formula & symmetry & case & functional & result & lab value \\
\hline
MoTe2 & P-6m2, no. 187 & - & rVV10 & volume 27.3 Å³/atom & MoTe2 (P63/mmc): volume 24.96 Å³/atom (diffraction) \\
Sr2SnO4 & P42/ncm, no. 138 & As atom occupying a Sn lattice site (AsSn), substituted fraction x = 1/4 & hybrid DFT (HSE06) & calculated widest gap near the Fermi level 2.588 eV; calculated gap between filled and empty levels 0.000 eV & undoped Sr2SnO4 (Cmce): optical gap 4.6 eV (roughly, at an unstated temperature, by optical absorption) \\